Computed values

- InGaPAs in R3m, -1.5% biaxial strain in the (0001) plane: GFN1-xTB (tight binding) E(ε) − E(0) 4.055 meV per atom, average in-plane normal stress (+ tensile, − compressive) -1.812 GPa
- Cu₆AlGe in No. 25, +2% (100) biaxial strain, out-of-plane dimension fixed: PBEsol nearest-neighbor distance averaged over all atoms 2.573 Å, distance from copper to the closest atom in its first coordination shell 2.566 Å, longest Cu bond length in the first coordination shell 2.679 Å
- HfZrVTe₆ in No. 156, +1.5% uniaxial deformation along [11̄00]: PBE+D3(BJ) lattice parameter a 3.828 Å, unit-cell edge length c 19.21 Å, theoretical density 7.471 g/cm^3, nearest-neighbor distance averaged over all atoms 2.814 Å, distance from hafnium to the closest atom in its first coordination shell 2.855 Å, longest Hf bond length in the first coordination shell 2.867 Å
- CoNiO₃ in No. 148, -3% (0001) biaxial strain: PBEsol strain component in the direction normal to (0001) 3.264 %
- HfZr₃O₈ in No. 47: vdW-DF-C09 hole effective mass (harmonic mean over directions) 1.931 m_0
- ZrSi₅N₈ in No. 6: GFN1-xTB (tight binding) transverse sound velocity vt of the polycrystalline aggregate 3.931 km/s, θD^el 574.3 K
- CoPt in No. 44: EAM (force field) atomic volume 12.9 Å3/atom [measured: CoPt (P4/mmm): volume = 13.34 Å³/atom (diffraction)]
- BAlN₂ in No. 8: RPBE atomic volume 8.4 Å3/atom
- HfZrMo2C4 in C2/m, -2.4% biaxial strain in the (001) plane: MACE-MPA-0 (machine-learned potential) atomic volume 11.1 Å3/atom
- In₂Al₃As₅ in No. 5, +2% (001) biaxial strain, out-of-plane dimension fixed: HSE06@PBE calculated minimum direct band gap 1.124 eV
- GdLaRu₄Si₄ in No. 65, +1% (010) biaxial strain, out-of-plane dimension fixed: r2SCAN net magnetic moment μ 0.72 μ_B/atom
- CuCo₃ in No. 187: r2SCAN density of states within about 0.2 eV of the Fermi energy 0.850 states/eV per atom, average electron speed at the Fermi level 3.253 10⁵ m/s, spin polarisation in the vicinity of the Fermi level -69.20 %, maximum spin magnetic moment on a single atom 1.850 Bohr magnetons
- CuAlCr4S8 in F-43m, at 12 GPa: HSE06 maximum spin magnetic moment on a single atom 3.048 Bohr magnetons [measured: CuAlCr4S8 (F-43m) at ambient pressure: ordered moment = 2.2 μB (for Cr, 2 K, powder neutron diffraction)]
- Rb4PdPtC4 in C2/m, +1.5% shear strain between [010] and [100]: PBEsol (remark: doubtful) hole effective mass (harmonic mean over directions) 0.531 m_0
- Y₃Sc₂In₃N₈ in No. 6, +3% [010] uniaxial strain, lateral dimensions fixed: PBE effective mass of electrons 0.24 m_0
- Pt₂CuAl₆ in No. 164, external pressure of 2 GPa: r2SCAN atomic volume 16.4 Å3/atom
- WO₃ in No. 63, -3% uniaxial deformation along [100]: MACE-MPA-0 (machine-learned potential) lowest Γ-point phonon frequency excluding acoustic modes (imaginary reported as negative) -84.74 cm-1
- SnC in No. 156: LDA atomic volume 15.6 Å3/atom
- Li₆ZnO₄ in No. 137, +1.5% (001) biaxial strain, out-of-plane dimension fixed: PBE E(ε) − E(0) 2.292 meV per atom, average in-plane normal stress (+ tensile, − compressive) 3.125 GPa
- PSe in No. 164, +2.25% uniaxial deformation along [112̄0]: PET-OMat-S+D3(BJ) (machine-learned potential) E(ε) − E(0) 1.682 meV per atom, tension-positive uniaxial stress 1.247 GPa
- Ga₃InN₄ in No. 215: PBE+D3 atomic volume 12.8 Å3/atom
- Hf₃Ge₂ in No. 127: r2SCAN+SOC calculated bandgap energy 0.00 eV [measured: band gap = 0 eV (metallic, no gap)]
- GeSSe, sheet, under an in-plane biaxial strain of +0.8%: r2SCAN (remark: doubtful) ionization potential 6.08 eV
- SiO₂ in No. 12: PBEsol theoretical density 3.656 g/cm^3, nearest-neighbor distance averaged over all atoms 1.689 Å, lattice parameter a 10.60 Å, unit cell dimension b 3.464 Å, unit-cell edge length c 6.173 Å, conventional-cell β 105.5 degrees [measured: SiO2 (amorphous, quartz glass): density = 2210 kg/m³, or 2.21 g/cm³ (293 K)]
- SnSiO4 in P2: HSE06@PBE calculated minimum direct band gap 4.264 eV
- MgNb₂O₆ in No. 113: SevenNet-0 (machine-learned potential) formation energy per atom -2.62 eV/atom [measured: MgNb2O6 (Pbcn): formation enthalpy = -2576 kJ/mol (powder, DSC heat of reaction of MgO with Nb2O5)]
- Ga₂PSb in No. 160, -0.5% (0001) biaxial strain: PBE lattice parameter a 4.125 Å, unit-cell edge length c 20.43 Å, theoretical density 4.833 g/cm^3, nearest-neighbor distance averaged over all atoms 2.460 Å, distance from phosphorus to the closest atom in its first coordination shell 2.379 Å, longest P bond length in the first coordination shell 2.487 Å
- LiBe2PbGe in P4/nmm: PBE atomic volume 17.0 Å3/atom
- ZrPtS₄ in No. 10: vdW-DF-C09 (remark: doubtful: it includes the strain energy of another functional's geometry) formation energy per atom -1.13 eV/atom
- SrTe₂ in No. 140: r2SCAN calculated minimum direct band gap 1.623 eV
- BaSr₂Ti₃O₉ in No. 65: PBEsol (remark: doubtful: it includes the strain energy of another functional's geometry) formation energy per atom -3.21 eV/atom
- Cd₂LiGe in No. 216: PBEsol density of states within about 0.2 eV of the Fermi energy 0.414 states/eV per atom, average electron speed at the Fermi level 9.120 10⁵ m/s